B31 RhGe, (001) facet, 6.5 Å slab; DFT-r2SCAN; N(E) within ~0.2 eV of EF 0.458 states/eV per atom
MgZn2O3 (Cm), neutral O vacancy (V_O) (site 4 of 6), 36-atom supercell; DFT-PBE; computed largest spacing between adjacent energy levels near the Fermi level 1.890 eV; computed gap between the highest occupied and lowest unoccupied levels 1.890 eV [experiment: MgZn2O3 (alloy, P63mc): band gap = 3.99 eV (film, optical transmission)]
SrMgSeTe (R3m), (11-20) facet, 6.5 Å slab; MACE-MPA-0 (machine-learned potential); surface energy per unit area 0.50 J m⁻²
MnWO4 (P2/c); DFT-PBEsol; magnetic moment per atom 0.83 μB per atom
T′-La2CuO4, (100) facet, 5.9 Å slab; optB88-vdW; vacuum work function 4.51 eV
TaMoSe4 (Cm), sheet, 5 layers; DFT-r2SCAN; vacuum work function 5.65 eV
hexagonal close-packed Lu; DFT-PBEsol; atomic volume 27.6 Å3/atom [experiment: volume = 29.50 Å³/atom (diffraction)]
As2Se3 (C2/m), free-standing 2D crystal, number of layers: 2; PBE+D3(BJ); ionisation energy 5.13 eV
Al3As2Sb (I-4m2); DFT-PBE; lattice parameter a 4.170 Å; c-axis length 17.69 Å
Ta2NbGe4Si2, (001) film, about 13 Å thick (on the ordered crystal's own axes), with Ti for the outermost Ge; DFT-PBEsol; mean nearest-neighbour (NN) spacing 2.605 Å; thickness between the outermost atoms 11.54 Å; distance from a substituted site to the nearest host atom in the film 2.656 Å
In4GaPAs4 (I-4m2); MACE-MPA-0 (machine-learned potential); ΔHf -0.25 eV per atom
thortveitite-type Cd2As2O7 (C2/m), (110) facet, 10.9 Å slab; r2SCAN+rVV10 (remark: doubtful: it includes the strain energy of another functional's geometry); surface energy per unit area 0.70 J m⁻²
alpha-quartz BeF2 (P3121), (0001) surface, 8.7 Å film; HSE06@PBE; computed energy gap 9.44 eV
TiGeO4 (Cmmm), (010) facet, 16.3 Å slab; DFT-r2SCAN; ionisation energy 8.01 eV
PdNiSi2 (Pmn21), (100) surface, 8.5 Å film; DFT-PBE; surface energy per unit area 1.50 J m⁻²
CdHgSeTe (P3m1), (11-20) facet, 4.5 Å slab; DFT-PBEsol; CBM depth below vacuum 3.75 eV
tetragonal LaOBiS2, free-standing 2D crystal, 1L nanosheet; PBE+D3; CBM depth below vacuum 4.34 eV
Na2GaAlO4 (C2/m); LAK; computed largest spacing between adjacent energy levels near the Fermi level 4.811 eV; computed gap between the highest occupied and lowest unoccupied levels 4.811 eV
ordered SnAs0.5P0.5 (P4/mmm); DFT-PBE (remark: doubtful); N(E) within ~0.4 eV of EF 0.337 states/eV per atom
CoFe (Cmme), (010) facet, 4.0 Å slab; DFT-PBEsol; N(E) within ~0.2 eV of EF 1.025 states/eV per atom; spin polarization P close to the Fermi level -62.05 %; maximum local spin moment 2.661 μB
TaNbW2S8, sheet; DFT-PBE; vacuum work function 5.85 eV
Rb (P1), neutral vacancy (V_Rb) (site 2 of 8), 24-atom supercell; DFT-r2SCAN; N(E) within ~0.4 eV of EF 0.845 states/eV per atom
CaCdBr4 (P2/m), free-standing 2D crystal, number of layers: 2; PBE+D3(BJ); energy of cleavage 0.20 J m⁻²
AlInGaPSb2 (C222_1); DFT-r2SCAN; hole conductivity effective mass (directional harmonic mean) 0.139 m_0; maximum zone-centre phonon frequency ω_max of the modelled cell 375.6 cm-1; mixing energy relative to In2GaPSb2 and Al2GaPSb2 in the I-4m2 structure -3.547 meV per atom